Simulation summary

PET-MAD-S 1.6 (machine-learned potential) run on Au4CuGa [Cmmm, No. 65], (010) face, 10.9 Å film finished: specific surface energy = 0.8 J/m2
DFT-PBEsol run on Fe2CoNi3 [Cmmm] finished: total magnetic moment per atom = 1.5 μB per atom
DFT-r2SCAN run on BaAgI3 [C2/m, No. 12] finished: average volume per atom = 42 Å³ per atom
DFT-HSE06 run on InAl2GaAs2Sb2 [Cm, No. 8] finished: electron band mass = 0.12 m₀
DFT-r2SCAN run on Co3Si2 [P-3m1, No. 164] finished: length of lattice vector a = 3.734 Å, lattice constant c = 4.656 Å
DFT-r2SCAN run on InCrS3, P substituting for S (next to 1 Cr and 2 In) in a sheet, 1 in 12 finished: total magnetic moment per cell = 11 Bohr magnetons, largest on-site spin moment = 2.904 Bohr magnetons
BLYP run on YScC3N6 [Cm] finished: average volume per atom = 13 Å³ per atom
DFT-HSE06 run on BaSrS2O8 [P-3m1], Se substituting for S, 1 in 6 finished: calculated largest energy gap near the Fermi level = 6.641 eV, calculated energy gap between occupied and unoccupied states = 6.641 eV
DFT-r2SCAN run on SrPd4Ag [F-43m, No. 216], Ca substituting for Sr (Ca_Sr), 1 in 4 finished: ΔE_sub = -0.3 eV
PET-OMat-S (machine-learned potential) run on Ti3Ir2Pd [P4/mmm, No. 123] finished: G_Hill = 61.53 GPa, Hill Young's modulus E_H = 166.5 GPa, elastic stiffness coefficient c11 = 283.9 GPa, elastic stiffness coefficient c12 = 126.3 GPa, elastic stiffness coefficient c13 = 156.7 GPa, elastic stiffness coefficient c33 = 249.7 GPa
DFT-r2SCAN run on Ba3ZnN2O [P4/mmm], (110) surface, 14.4 Å film finished: ionization energy = 2.4 eV
optPBE-vdW run on BaSrMg2Si2 [P4mm] finished: DOS near E_F (about ±0.4 eV) = 0.146 states/eV per atom
DFT-HSE06 run on β-MgMoO4, Ge substituting for O (Ge_O) (site 2 of 5), 1 in 32 finished: length of lattice vector a = 10.31 Å, b-axis lattice constant = 9.232 Å, lattice constant c = 7.278 Å, average distance from the dopant site to its nearest neighbor = 1.926 Å, volume change per atom = 2.201 %
BLYP run on tetragonal Sr2FeReO6 (remark: doubtful) finished: total magnetic moment per atom = 0.3 μB per atom; vs experiment: saturation moment per atom 0.323 μB (polycrystal, 4 K, extraction magnetometry at 30 T)
DFT-PBEsol run on Hg4SSe3 [Amm2, No. 38] finished: G_Hill = 14.15 GPa, Hill Young's modulus E_H = 38.98 GPa, polycrystalline Poisson's ratio ν (Hill average) = 0.378, aggregate compressional wave velocity V_P = 3.022 km s⁻¹, isotropic aggregate V_S = 1.339 km s⁻¹, Debye temperature (elastic) = 147.8 K
HISS+SOC run on Al3B2P4As [Cm, No. 8], (010) face, 3.6 Å film finished: calculated band-gap energy = 2.7 eV
DFT-PBEsol run on fluorite-type CoSi2, Re substituting for Si (Re_Si), 1 in 16 finished: ΔE_sub = 1.0 eV
DFT-r2SCAN run on CrIr2Zn [P4/mmm, No. 123], neutral Cr monovacancy (V_Cr), 32-atom cell finished: DOS near E_F (about ±0.4 eV) = 0.725 states/eV per atom
r2SCAN-L run on NbReS4 [P-1, No. 2], Ta substituting for Nb (Ta_Nb), 1 in 6 (remark: doubtful: the cells may differ in a second way, such as a distortion that only some of them made, so their differences needn't come from the stated change) finished: DOS near E_F (about ±0.4 eV) = 0.330 states/eV per atom
DFT-r2SCAN run on La2Pd3AuAs4 [P-4m2], neutral O interstitial, 30-atom cell, from the pure elements finished: formation energy = -2.0 eV
DFT-r2SCAN run on Mg2CdZnO4 [I-42m, No. 121], (100) face, 4.7 Å film finished: CBM depth below vacuum = 5.7 eV
DFT-PBEsol run on Fe4CoGa2 [R-3m] finished: average volume per atom = 11 Å³ per atom
DFT-HSE06 run on La4CoBi2 [I4/mmm, No. 139], (100) face, 7.4 Å film finished: calculated band-gap energy = 0.0 eV
DFT-r2SCAN run on Mg3RuZn8 [P3m1], neutral Zn vacancy (site 1 of 4), 36-atom cell (remark: doubtful: the result may have an error that comes from the set-up or the analysis) finished: avg. 1NN radial relaxation around the defect (+ outward, − inward) = -0.075 Å